PdTi4 in I4/mmm, No. 139
functional: MACE-MPA-0 (machine-learned potential)
V/N: 16 Å³/atom

Cr3Fe in Cmcm, No. 63, -2.4% biaxial strain in the (001) plane
functional: PET-OMat-S (machine-learned potential)
V/N: 11 Å³/atom

orthorhombic molybdenum monoboride, +0.8% uniaxial strain along [010]
functional: r2SCAN+D3(BJ)-ATM
V/N: 10 Å³/atom
expt.: unstrained MoB (I41/amd): volume = 10.23 Å³/atom (diffraction)

Zn6SSe2Te3 in Pm, +1.5% biaxial strain in the (001) plane
functional: PET-OMat-S (machine-learned potential)
V/N: 26 Å³/atom

L12 Pd3V
functional: BEEF-vdW
V/N: 15 Å³/atom
expt.: Pd3V (I4/mmm): volume = 14.34 Å³/atom (diffraction)

Al8CoCu4Rh3 in Imm2, No. 44
functional: PET-OMat-S (machine-learned potential)
V/N: 13 Å³/atom

CuInPdZr in P4/nmm, No. 129
functional: PBEsol
V/N: 17 Å³/atom

Al3NiRu in I4mm, No. 107
functional: r²SCAN
V/N: 13 Å³/atom

Ni2PdSn4 in R-3m
functional: PET-OMat-S (machine-learned potential)
V/N: 20 Å³/atom

Bi2Cs3Na3 in P3m1, No. 156
functional: SG4
V/N: 44 Å³/atom

ClF4NO in I4cm, No. 108, at 0.5 GPa
functional: rev-vdW-DF2
V/N: 14 Å³/atom

TeZr2 in Cmcm, No. 63, -1.5% biaxial strain in the (010) plane
functional: PBEsol
V/N: 21 Å³/atom

Mg2FeCu3 in R-3m
functional: EAM (force field)
remark: not the ground state
V/N: 15 Å³/atom

D1a Ni4W, +3% biaxial strain in the (110) plane
functional: r²SCAN
V/N: 12 Å³/atom
expt.: unstrained Ni4W (I4/m): volume = 11.67 Å³/atom (diffraction)

aluminum diboride in P6/mmm, No. 191
functional: r²SCAN
V/N: 8 Å³/atom

MoNbSe4 in R3m, No. 160
functional: rev-vdW-DF2
V/N: 21 Å³/atom

NiPtBi3 in P21/m
functional: r²SCAN
V/N: 24 Å³/atom

Al5AsN3P in Imm2, No. 44, +0.5% biaxial strain in the (010) plane
functional: PET-OMat-S (machine-learned potential)
V/N: 14 Å³/atom

Ni8AuCuSn2 in P3m1
functional: HSE06
V/N: 13 Å³/atom

BIn4P5 in R3m, No. 160
functional: r²SCAN
V/N: 23 Å³/atom

Ag2BaPbZn in Imm2, No. 44
functional: HISS
V/N: 26 Å³/atom

rhombohedral AlBiO3 in R3c, No. 161, +2% biaxial strain in the (10-10) plane
functional: r²SCAN
V/N: 11 Å³/atom

Pt4Rh in I4/m, No. 87
functional: PBEsol
V/N: 15 Å³/atom

Ga3MgNi4 in R-3m, No. 166, at 8 GPa
functional: PET-OMat-S (machine-learned potential)
V/N: 12 Å³/atom